Computed values

Crystal & Symmetry & Case & Theory & Remark & Average volume per atom [A^3/atom] & experiment \\
\hline
wurtzite InP & P63mc & - & PBE & - & 26.3 & InP (F-43m): volume = 25.41 Å³/atom (diffraction) \\
ZrHfGe2 & P4/mmm & - & LDA & - & 19.1 & - \\
Ga2TeSe & P-6m2 & at 4 GPa & PBE+D3(BJ) & - & 24.7 & - \\
CoPdGe & P63/mmc & - & MACE-MPA-0 (machine-learned potential) & not the ground state & 13.6 & - \\
monoclinic MnLi2O3 & - & - & PET-OMat-S (machine-learned potential) & - & 8.6 & volume = 8.24 Å³/atom (diffraction) \\
HgCaAs & P63/mmc & - & PBE & - & 25.0 & - \\
GaInSe2 & P-6m2 & +1.6% (0001) biaxial strain & PBE+D3(BJ) & - & 27.5 & - \\
Ruddlesden-Popper ZrSr2O4 & I4/mmm & - & RPBE & - & 16.2 & - \\
AuCu2 & I4/mmm & +0.5% uniaxial strain along [110] & PBEsol & - & 13.3 & - \\
Sn4S5SeTe2 & Cm & +4.5% (010) biaxial strain & PET-OMAD-S (machine-learned potential) & - & 27.0 & - \\
Cu3NiPt & P3m1 & - & PET-OMat-S (machine-learned potential) & - & 13.7 & - \\
NiLi2As2 & Cmcm & - & LDA & - & 15.5 & - \\
SnSb2S2Te2 & I-4m2 & - & PBE & - & 28.9 & - \\
VZr2HfN4 & Pmm2 & - & LDA & doubtful & 10.8 & - \\
rhombohedral GeTe & - & +2.25% (0001) biaxial strain & PET-OMAD-S (machine-learned potential) & - & 26.5 & unstrained GeTe (Fm-3m): volume = 27.27 Å³/atom (diffraction) \\
L1₁-ordered CuPt & - & +1% axial strain in the [0001] direction & MEAM (force field) & - & 13.9 & - \\
In2PSb & P-4m2 & - & PBE & - & 31.2 & - \\
BaHgO2 & R-3m & +2.4% uniaxial strain along [1-100] & PBE & - & 25.3 & unstrained BaHgO2 (P6322): volume = 20.59 Å³/atom (diffraction) \\
VTiO4 & C2/c & - & PBE & - & 10.4 & - \\
GaSnC2 & R-3m & at 7.5 GPa & r2SCAN & - & 11.4 & - \\
NiBiCa3O6 & C2/c & - & PBE+U & - & 14.7 & - \\
PtRh2 & R32 & - & PBEsol & - & 14.2 & - \\
Hf4CN2 & I-4m2 & -2.25% axial strain in the [110] direction & PBE & - & 13.6 & - \\
Ga4InAlAs6 & Cm & +3.6% (001) biaxial strain & PBE & - & 26.5 & - \\
Tl2Ga2SeTe3 & Fmm2 & at 4.5 GPa & PBE & - & 27.0 & - \\
Si3CGe2 & P3m1 & - & LAK & - & 18.1 & - \\
Al3CuCo2Ru2 & P2/m & - & SevenNet-0 (machine-learned potential) & - & 12.7 & - \\
CuAu-type GaInP2 & - & - & PBE & - & 23.5 & - \\
Ga2AlN3 & P3m1 & - & SevenNet-0 (machine-learned potential) & - & 11.4 & - \\
Pt & Fm-3m & - & r2SCAN & - & 15.3 & volume = 15.08 Å³/atom (diffraction) \\
PdAgNaH4 & I-4m2 & - & PBE & - & 11.7 & - \\
α-CsPbI3 & Pm-3m & - & r2SCAN & - & 51.2 & CsPbI3 (Pnma): volume = 47.46 Å³/atom (295 K, diffraction) \\